At the PET-OMAD-S (machine-learned potential) level, Au4Pd3Sc2 in C2/m shows a frequency of the lowest Γ-point optical mode (negative values denote imaginary frequencies) of 70.51 cm^-1.
According to hybrid DFT (HSE06), Lu_Ba in cubic perovskite barium stannate (1 of 8 replaced) has a calculated largest gap near EF of 2.313 eV and a calculated highest occupied to lowest unoccupied eigenvalue gap of 0.000 eV. Experimentally, undoped BaSnO3 (cubic perovskite, Pm-3m) has a band gap of 2.97 eV (single crystal, 300 K, STEM-EELS).
At the DFT (r2SCAN) level, N_Se in In5AgS4Se4 in P-42m (1 of 8 replaced) shows a net spin magnetisation per cell of 1 μB and a largest atomic spin magnetic moment of 0.711 μB.
According to DSH, Re_Hg in cinnabar-type mercury selenide in P3_221 (1 of 12 replaced) (remark: doubtful: the run may have ended in a false, metastable or unconverged electronic or spin state) has a calculated largest gap near EF of 0.264 eV and a calculated highest occupied to lowest unoccupied eigenvalue gap of 0.000 eV. In the lab, undoped HgSe (F-43m) shows a band gap of 0.0 eV (zero-gap material).
According to B1WC, Zn7MgS7Se in P3m1 has a calculated largest gap near EF of 2.708 eV and a calculated highest occupied to lowest unoccupied eigenvalue gap of 2.708 eV.
At the DFT (PBEsol) level, an Al2B2P3Sb(11-20) slab in R3m (7.3-Å-thick slab) shows a γ_surf of 0.86 J m⁻².
According to DFT (PBEsol), a GaCuNb4C2(11-20) slab in P-6m2 (4.7-Å-thick slab) has a WF of 3.79 eV.
According to DFT-LDA, a (110) slab of MnInI3 (about 8 Å thick, orientation given in the ordered crystal's axes, with chlorine in place of the outermost iodine) has a conduction band minimum below the vacuum level of 4.34 eV.
According to DFT (r2SCAN), neutral Va_Ge (4-fold site) in Ru3Ge7 in Im-3m (40 atoms/cell) has an average outward displacement of the defect's nearest neighbors of 0.056 Å and a largest atomic shift in the host crystal of 0.119 Å.
At the hybrid DFT (HSE06) level, Ta4CN3 in P-6m2 shows a N(E) within ~0.4 eV of EF of 0.288 states/eV per atom.
At the B1WC level, neutral Va_Na (site 2 of 2) in TlLaNa2I6 in R3 (30 atoms/cell) shows a calculated largest gap near EF of 3.059 eV, a net spin magnetisation per cell of 0.999 μB and a largest atomic spin magnetic moment of 0.197 μB.
According to HISS, a HgCaO2(11-20) slab in P6_3/mmc (5.3-Å-thick slab) has a conduction band minimum below the vacuum level of 1.60 eV.
According to DFT (r2SCAN), Ni5Sc in P6/mmm has a mean atomic volume of 12.5 A^3/atom. Experiment gives it a volume of 12.34 Å³/atom (diffraction).
According to DFT (r2SCAN), a Pd5PtGeSi2(010) slab in Amm2 (5.6-Å-thick slab) has a γ_surf of 1.57 J m⁻².
At the hybrid DFT (HSE06) level, a NiCo4Fe5(101) slab in P4/m (10.3-Å-thick slab) shows a net magnetization of 2.40 μB/atom.
At the hybrid DFT (HSE06) level, a SnBa4P(101) slab in P4/mmm (13.7-Å-thick slab) shows a N(E) within ~0.2 eV of EF of 0.517 states/eV per atom.
At the DFT (r2SCAN) level, a neutral Ge vacancy in La4Ge3 in I-43d (28-atom cell, Ge-rich) shows a formation energy of 2.94 eV.
At the DFT (r2SCAN) level, Zn_Mn (site 2 of 3) in CrMn4O8 in C2/m (1 of 8 replaced) (remark: not the ground state) shows a N(E) within ~0.4 eV of EF of 0.118 states/eV per atom, a net spin magnetisation per cell of 31 μB and a largest atomic spin magnetic moment of 4.241 μB.
At the SG4 level, a (100) slab of Zn2SrAs2 (approximately 8 Å thick, indexed in the unit cell of the ordered structure) shows an E_vac − E_VBM of 3.58 eV.
At the EAM (force field) level, Al3CuTi4 in R3m shows an arithmetic mean of the Voigt and Reuss shear moduli of 26.05 GPa, a Hill-averaged Young's modulus of 70.38 GPa, a second-order elastic constant C11 of 137.6 GPa, a second-order elastic constant C12 of 67.47 GPa, a second-order elastic constant C13 of 46.77 GPa and a second-order elastic constant C33 of 117.8 GPa.
According to SevenNet-l3i5 (machine-learned potential), Nb_Cu in CuBa2O3 in Immm (1 of 5 replaced) has a substitution energy of -3.06 eV.
At the DFT (PBEsol) level, neutral K_i in MnNaK2Cl6 in I4/m (30 atoms/cell) shows a net spin magnetisation per cell of 13 μB and a largest atomic spin magnetic moment of 4.037 μB.
According to hybrid DFT (HSE06), a ReCs3O4(100) slab in I-42m (16.8-Å-thick slab) has a calculated energy gap of 1.92 eV.
At the DFT (r2SCAN) level, Mo5W3 in P4mm shows a N(E) within ~0.4 eV of EF of 0.545 states/eV per atom.
At the DFT (PBEsol) level, Co2Ti2Y in I4/mmm shows a frequency of the lowest Γ-point optical mode (negative values denote imaginary frequencies) of 129.1 cm^-1.
According to PET-OMAD-S (machine-learned potential), Pt2YMg4 in P4_2/mnm has a bulk modulus of 69 GPa.
At the hybrid DFT (HSE06) level, C_N in Ti4BN2 in Cmcm (1 of 12 replaced) shows a substitution energy of 1.89 eV.
According to DFT (r2SCAN), P_C in dichromium carbide in R-3m (doped with 8.33% phosphorus) has a lattice parameter along the a axis of 2.827 Å, a c-axis lattice parameter of 12.86 Å, an avg. dopant–NN distance (6 neighbors) of 2.258 Å and a ΔV_atom/V_atom of 2.405 %.
According to hybrid DFT (HSE06), the (110) surface of Si in Ia-3 (9.3 Å film, hydrogen-capped) has a conduction band minimum below the vacuum level of 3.86 eV.
At the DFT (r2SCAN) level, Pt substituting for Ti (3-fold site) in Ti8C5 in R-3m (1 in 16) shows a substitution energy of 1.15 eV.
At the DFT (PBEsol) level, a neutral As vacancy (site 1 of 3) in GaAl5P3As3 in Pmm2 (24-atom cell, from the pure elements) shows a formation energy of 3.69 eV.
According to DFT (PBEsol), a (10-10) film of Y3Ni2CuAl3 (about 12 Å thick (on the ordered crystal's own axes), with La for the outermost Y) has a WF of 2.59 eV.